{"compound": "Ga6Sb5Bi", "space_group": "P-4m2", "method": "PET-OMAD-S (machine-learned potential)", "remark": "without LO-TO splitting", "maximum zone-center phonon frequency (no LO-TO splitting) [cm-1]": 217}
{"compound": "TiCoAgAl", "space_group": "P4mm, no. 99", "system": "-1.2% biaxial strain parallel to (001)", "method": "PBEsol", "remark": "without LO-TO splitting", "maximum zone-center phonon frequency (no LO-TO splitting) [cm-1]": 316}
{"compound": "CsInCl2", "space_group": "Cmcm, no. 63", "method": "PET-OMat-S (machine-learned potential)", "remark": "without LO-TO splitting", "maximum zone-center phonon frequency (no LO-TO splitting) [cm-1]": 151}
{"compound": "InYAl2N4", "space_group": "P3m1, no. 156", "method": "PBE", "remark": "without LO-TO splitting", "maximum zone-center phonon frequency (no LO-TO splitting) [cm-1]": 779}
{"compound": "CuPt-ordered In2PAs", "space_group": "R3m, no. 160", "method": "PBEsol", "remark": "without LO-TO splitting", "maximum zone-center phonon frequency (no LO-TO splitting) [cm-1]": 300}
{"compound": "W2SSe3", "space_group": "Pmn2_1, no. 31", "method": "PBE+D3(BJ)", "remark": "without LO-TO splitting", "maximum zone-center phonon frequency (no LO-TO splitting) [cm-1]": 392}
{"compound": "SrAl4", "space_group": "I4/mmm, no. 139", "method": "PBE+D3(BJ)", "remark": "without LO-TO splitting", "maximum zone-center phonon frequency (no LO-TO splitting) [cm-1]": 376}
{"compound": "BiSbSeTe2", "space_group": "R3m", "system": "+3.6% biaxial strain in the (0001) plane", "method": "PET-OMat-S+D3(BJ) (machine-learned potential)", "remark": "without LO-TO splitting", "maximum zone-center phonon frequency (no LO-TO splitting) [cm-1]": 159}
{"compound": "CoAgGe2", "space_group": "Pmn2_1, no. 31", "method": "MACE-MPA-0 (machine-learned potential)", "remark": "without LO-TO splitting", "maximum zone-center phonon frequency (no LO-TO splitting) [cm-1]": 254}
{"compound": "CsLiI2", "space_group": "P-3m1, no. 164", "method": "PBEsol", "remark": "without LO-TO splitting", "maximum zone-center phonon frequency (no LO-TO splitting) [cm-1]": 238}
{"compound": "orthorhombic NiSi", "space_group": "Pnma, no. 62", "system": "uniaxially strained by +1.2% along [001]", "method": "CHGNet 0.3.0 (machine-learned potential)", "remark": "doubtful: it relaxed to a cell whose proportions differ from the given one's by over 8%; without LO-TO splitting", "maximum zone-center phonon frequency (no LO-TO splitting) [cm-1]": 285, "experimental value": "NiSi (Pnma): highest zone-centre phonon = 398 cm⁻¹ (film, Raman scattering at room temperature)"}
{"compound": "GeO2", "space_group": "R32", "method": "PBE", "remark": "without LO-TO splitting", "maximum zone-center phonon frequency (no LO-TO splitting) [cm-1]": 926, "experimental value": "GeO2 (rutile, P42/mnm): highest zone-centre phonon = 870 cm⁻¹ (single crystal, B2g, Raman)"}
{"compound": "Ge3Sn", "space_group": "P3m1, no. 156", "method": "GFN1-xTB (tight binding)", "remark": "without LO-TO splitting", "maximum zone-center phonon frequency (no LO-TO splitting) [cm-1]": 242}
{"compound": "HgCdSeTe", "space_group": "R3m, no. 160", "method": "PBE", "remark": "without LO-TO splitting", "maximum zone-center phonon frequency (no LO-TO splitting) [cm-1]": 149}
{"compound": "RuCoNi2", "space_group": "Cc, no. 9", "method": "SevenNet-l3i5 (machine-learned potential)", "remark": "without LO-TO splitting", "maximum zone-center phonon frequency (no LO-TO splitting) [cm-1]": 310}
{"compound": "ScTaO4", "space_group": "Cmmm, no. 65", "method": "PBE", "remark": "without LO-TO splitting", "maximum zone-center phonon frequency (no LO-TO splitting) [cm-1]": 791}
{"compound": "Bi2Te3", "system": "two-dimensional crystal", "method": "PET-OMAD-S (machine-learned potential)", "remark": "without LO-TO splitting", "maximum zone-center phonon frequency (no LO-TO splitting) [cm-1]": 152}
{"compound": "La2RuAlO6", "space_group": "P4/mmm", "method": "SevenNet-0 (machine-learned potential)", "remark": "without LO-TO splitting", "maximum zone-center phonon frequency (no LO-TO splitting) [cm-1]": 708}
{"compound": "In3Ga2AlN6", "space_group": "P3m1, no. 156", "method": "GFN1-xTB (tight binding)", "remark": "without LO-TO splitting", "maximum zone-center phonon frequency (no LO-TO splitting) [cm-1]": 498}
{"compound": "SnCdTe2", "space_group": "R-3m", "method": "MACE-MPA-0 (machine-learned potential)", "remark": "without LO-TO splitting", "maximum zone-center phonon frequency (no LO-TO splitting) [cm-1]": 116}
{"compound": "YAlP2", "space_group": "P3m1, no. 156", "method": "PBE", "remark": "without LO-TO splitting", "maximum zone-center phonon frequency (no LO-TO splitting) [cm-1]": 393}
{"compound": "NiZnSn2", "space_group": "P-3m1", "method": "PET-OMat-S (machine-learned potential)", "remark": "without LO-TO splitting", "maximum zone-center phonon frequency (no LO-TO splitting) [cm-1]": 223}
{"compound": "NaCl-type SrO", "system": "P = 10 GPa", "method": "SCAN", "remark": "without LO-TO splitting", "maximum zone-center phonon frequency (no LO-TO splitting) [cm-1]": 274, "experimental value": "SrO (Fm-3m) at ambient pressure: highest zone-centre phonon = 224 cm⁻¹"}
{"compound": "Cd2SnSiO6", "space_group": "R3, no. 146", "method": "MACE-MPA-0+D3(BJ) (machine-learned potential)", "remark": "without LO-TO splitting", "maximum zone-center phonon frequency (no LO-TO splitting) [cm-1]": 669}